DFT results

BiCoMn2O6 (P42/n)
functional: r2SCAN+U+rVV10
energy of formation: -1.65 eV per atom

magnesite (MgCO3) (R-3c)
functional: r2SCAN+rVV10
energy of formation: -2.26 eV per atom
experiment: formation enthalpy = -1112 kJ/mol (298.15 K, aqueous solubility measurements)